Q: What does HSE06 give for orthorhombic SnGeSi<sub>2</sub>O<sub>8</sub> (Immm, No. 71) (sheared by +4.5% between the [001] and [100] axes)?
A: The calculated direct band gap is 4.394 eV.

Q: What does GFN1-xTB (tight binding) give for hexagonal B<sub>2</sub>NP (P-6m2, No. 187) (at 3 gigapascals)?
A: The calculated direct band gap is 0.617 eV.

Q: What does GLLB-SC give for gamma-indium monoselenide?
A: The calculated direct band gap is 0.821 eV.
When it is measured, the smallest direct gap is 1.35 eV (rhombohedral).

Q: What does r2SCAN give for monoclinic Sn<sub>4</sub>S<sub>7</sub>Se (Cm, No. 8)?
A: The calculated direct band gap is 1.428 eV.

Q: What does PBE0@PBE give for monoclinic Ge<sub>2</sub>SiN<sub>4</sub> (P2<sub>1</sub>/m, No. 11)?
A: The calculated direct band gap is 5.243 eV.

Task: estimate the r2SCAN result for GaInN2 (R-3m).
Answer: calculated direct band gap 1.155 eV
As measured, In0.5Ga0.5N (alloy, wurtzite, P63mc) has a band gap of 1.75 eV (film, 295 K, optical absorption).

Q: What does revPBE give for trigonal YScGaN<sub>3</sub> (P3m1, No. 156) ((0001) biaxial strain, ε = -3%)?
A: The calculated direct band gap is 1.642 eV.

Task: estimate the PBE+D3 result for orthorhombic SnSiO<sub>4</sub> (Cmmm, No. 65) ((100) biaxial strain, ε = -1.5%).
Answer: calculated direct band gap 2.401 eV

Q: What does PBE give for a sheet of MoSTe?
A: The calculated direct band gap is 1.408 eV.

Q: What does GW (G0W0 from PBEsol) give for orthorhombic K<sub>2</sub>TaNbO<sub>6</sub> (Amm2, No. 38)?
A: The calculated direct band gap is 3.246 eV.

Task: estimate the HSEsol result for tetragonal Ba<sub>2</sub>AlSbO<sub>6</sub> (P4/mmm, No. 123).
Answer: calculated direct band gap 2.268 eV

Q: What does HSE06@PBE give for monoclinic ZrGeSi<sub>2</sub>O<sub>8</sub> (C2/m, No. 12) ((001) biaxial strain, ε = +2.4%)?
A: The calculated direct band gap is 4.914 eV.

Task: estimate the PBE+U result for a sheet of MgZnAsCl.
Answer: calculated direct band gap 1.418 eV

Q: What does HSE06@PBE give for Na3Li3Bi2 (P3m1)?
A: The calculated direct band gap is 0.631 eV.

Q: What does PBE0@PBE give for 3R-tungsten disulphide (R3m, No. 160) (-4.5% biaxial strain in (0001), no Poisson relaxation)?
A: The calculated direct band gap is 3.366 eV.
When unstrained WS2 (3R, R3m) is measured, the smallest direct gap is 2.06 eV (77 K, A exciton transition energy, exciton binding not added).

Task: estimate the r2SCAN+D3(BJ) result for tetragonal KLiSe (P4/nmm, No. 129) (uniaxial [100] strain of +1.6%).
Answer: calculated direct band gap 3.337 eV

Q: What does HSEsol give for CaPb3Se2S2 (P4/mmm)?
A: The calculated direct band gap is 0.441 eV.

Q: What does GW (G0W0 from PBE) give for rhombohedral MgZnO<sub>2</sub> (R-3m, No. 166) (uniaxial [0001] strain of -2%)?
A: The calculated direct band gap is 5.038 eV.
Experimentally, MgZnO2 (alloy, P63mc) has a band gap of 4.5 eV (film).

Task: estimate the PBEsol result for B1 lead(II) sulfide (uniaxial [001] strain of +1.2%).
Answer: calculated direct band gap 0.240 eV
Measurements on unstrained PbS (rocksalt, Fm-3m) find a smallest direct gap of 0.41 eV (300 K).

Task: estimate the HSE06@PBE result for trigonal InGaAlN<sub>3</sub> (P3m1, No. 156) ((0001) biaxial strain, ε = -2.25%).
Answer: calculated direct band gap 1.761 eV

Q: What does HSE03 give for tetragonal Au<sub>5</sub>HCl<sub>4</sub> (I4/mmm, No. 139) (cell parameters taken from Au<sub>5</sub>HBr<sub>4</sub>)?
A: The calculated direct band gap is 1.043 eV.

Q: What does rSCAN give for rutile-type CaBr2 (P42/mnm) (+2% uniaxial strain along [110])?
A: The calculated direct band gap is 4.955 eV.

Q: What does PW91 give for rhombohedral Zr<sub>2</sub>IrAuSn<sub>2</sub> (R3m, No. 160)?
A: The calculated direct band gap is 1.438 eV.

Q: What does LAK give for monoclinic Pb<sub>2</sub>OF<sub>5</sub> (C2/m, No. 12) (cell parameters taken from Sn<sub>2</sub>OF<sub>5</sub>)?
A: The calculated direct band gap is 1.910 eV.